L12 Pt₃Pd(111) surface (11.4-Å-thick slab) was studied in DFT-LDA, where its WF equals 5.91 eV.
A 2D slab of TaS₂ (tantalum disulfide) was studied in revPBE (remark: doubtful), where its mean density of states in a window of roughly ±0.4 eV centred on E_F equals 0.611 states/eV per atom.
Within DFT (PBEsol), V_Ba× (6-fold site) in MoTiBa₃O₈ (R3m, rhombohedral) (26-atom cell, chemical potentials of the pure elements) is found to have an E_form of 9.52 eV.
SrTe₂O₆ (Cmcm, orthorhombic) was studied in MACE-MPA-0 (machine-learned potential), where its atomic volume equals 15.1 Å³ per atom.
SiC (P63/mmc) was studied in DFT (PBE), where its mean density of states in a window of roughly ±0.4 eV centred on E_F equals 0.097 states/eV per atom.
Within r2SCAN meta-GGA, GaAlLu₆O₁₂ (R3̄, rhombohedral) is found to have an electron band mass of 0.45 mₑ.
Within PET-OMat-S (machine-learned potential), GeSn₂N₄ (R3m, rhombohedral) is found to have a Voigt–Reuss–Hill shear modulus of 107.1 GPa, a polycrystalline Young's modulus (Hill) of 264.9 GPa, an elastic constant C11 of 328.2 GPa, an elastic constant C12 of 96.89 GPa, an elastic constant C13 of 68.59 GPa and an elastic constant C33 of 383.1 GPa.
V_Cu× (site 1 of 2) in AlGaCu₂S₄ (I4̄, tetragonal) (+2.25% biaxial (001) strain, 32-atom supercell, elemental reference states) was studied in PBE+D3(BJ) (remark: doubtful: it includes the strain energy of another functional's geometry), where its E_form equals 0.86 eV.
PtCs₂H₃F₃(110) surface (Fmm2, orthorhombic) (9.3-Å-thick slab) was studied in HSE06 hybrid DFT, where its ionization potential equals 6.34 eV.
Within DFT-LDA, S_N in Li₂CN₂ (lithium cyanamide) (I4/mmm, tetragonal) (substituted fraction x = 1/18) (remark: doubtful: the moment doesn't fit the electron count, so bands are partly filled on this k-mesh) is found to have a net magnetic moment of the simulation cell (spin only) of 0.606 Bohr magnetons and a maximum spin magnetic moment on a single atom of 0.308 Bohr magnetons.
Within DFT (PBE), CuPt-ordered GaP₀.₅As₀.₅ is found to have a calculated VBM–CBM gap of 0.64 eV. Experimentally, GaP0.5As0.5 (alloy, F-43m) has a band gap of 2.0 eV (300 K).
BiAgBa (P6₃/mmc, hexagonal) was studied in DFT (PBEsol), where its atomic volume equals 31.9 Å³ per atom. In experiments on it, the volume is 32.17 Å³/atom (293 K, diffraction).
Within DFT (PBEsol), delta-tungsten mononitride(112̄0) surface (P6̄m2, hexagonal) (8.5-Å-thick slab) is found to have a WF of 4.54 eV. In experiments on WN (phase not stated), the work function is 5 eV.
Within PET-OMAD-S (machine-learned potential), Cd₄CsP₃(112̄0) surface (R3̄m, rhombohedral) (4.3-Å-thick slab) is found to have an E_surf of 0.41 J/m2.
Within r2SCAN+SOC, the (100) surface of β-Sn (I41/amd) (8.7 Å film) is found to have a WF of 4.29 eV. In experiments on it, the work function is 4.4 eV ((100) face).
Within DFT (PBE), Al₃GaPAs₃(112̄0) surface (R3m, rhombohedral) (4.0-Å-thick slab) is found to have an ionization potential of 5.63 eV.
Fe_Al (next to 5 Al and 6 Cu) in η2-CuAl (substituted fraction x = 1/15) was studied in PET-OMat-S (machine-learned potential), where its substitutional energy equals 1.09 eV.
antifluorite potassium telluride(111) surface (14.3-Å-thick slab) was studied in rSCAN, where its EA equals 1.28 eV.
Within MACE-MPA-0 (machine-learned potential), rock-salt scandium nitride is found to have a B_0 of 191 GPa. Experimentally, it has a bulk modulus of 221 GPa (powder, synchrotron XRD in a diamond anvil cell to 53.9 GPa).
Within revTPSS, a sheet of Zr2Se3S (Cm) (1 layer) is found to have an EA of 5.29 eV.
Within DFT (PBEsol), TiCrAgS₄ (Imma, orthorhombic) is found to have a maximum spin magnetic moment on a single atom of 2.755 Bohr magnetons.
Within EAM (force field), Pd₂PtFe₃ (P4/mmm, tetragonal) is found to have a Voigt–Reuss–Hill shear modulus of 56.48 GPa, a polycrystalline Young's modulus (Hill) of 153.8 GPa, an elastic constant C11 of 284.5 GPa, an elastic constant C12 of 114.0 GPa, an elastic constant C13 of 166.2 GPa and an elastic constant C33 of 204.0 GPa.
Hf_Zr× in ordered Hf₀.₅Zr₀.₅O₂ (P2₁, monoclinic) (24-atom supercell) was studied in DFT (PBE), where its average outward displacement of the defect's nearest neighbors equals -0.014 Å and its maximum host-atom displacement Δr_max equals 0.017 Å.
Within DFT (PBE), the (010) surface of CuGaSSe (Cc) (3.9 Å film) is found to have a ⟨d_NN⟩ of 2.265 Å, a geometric slab thickness excluding atomic radii of 2.556 Å and a separation of the closest pair of atoms of 2.216 Å.
GeSnSTe(112̄0) surface (R3m, rhombohedral) (6.3-Å-thick slab) was studied in HSE06@PBE, where its ionization potential equals 5.04 eV.
Within DFT (PBEsol), Na₂SiO₃ (sodium metasilicate) (Cmc2₁, orthorhombic) (remark: doubtful: it includes the strain energy of another functional's geometry) is found to have a formation energy from the elements of -2.41 eV atom⁻¹. In the lab, it shows a formation enthalpy of -1554.9 kJ/mol (298 K).
Within r2SCAN+rVV10, Al₃As₂Sb(112̄0) surface (P3m1, trigonal) (6.2-Å-thick slab) is found to have an ionization potential of 5.37 eV.
Within HSEsol, CdCaI₄ (P2/m, monoclinic) is found to have a calculated lowest direct band-gap energy E_dir of 3.257 eV.
NbTiSiGe (Cm, monoclinic) was studied in DFT (PBE), where its cell parameter a equals 8.895 Å, its lattice parameter b equals 3.620 Å and its lattice parameter c equals 4.658 Å.
Cl_Se in ordered MoS₁.₅Se₀.₅ (P6̄m2, hexagonal) (substituted fraction x = 1/6) was studied in DFT-LDA, where its calculated largest gap near E_F equals 0.470 eV and its calculated ε(lowest unoccupied) − ε(highest occupied) equals 0.000 eV. Experimentally, MoS1.5Se0.5 (alloy, P63/mmc) has an optical gap of 1.79 eV (1 layer, photoluminescence).
Within EAM (force field), Fe2Ni3Al5 (C2/m) is found to have a frequency of the lowest Γ-point optical mode (negative values denote imaginary frequencies) of 70.50 1/cm.
Al₂GaIn₅P₆Sb₂ (Pm, monoclinic) was studied in MACE-MPA-0+D3(BJ) (machine-learned potential), where its B_0 equals 67 GPa.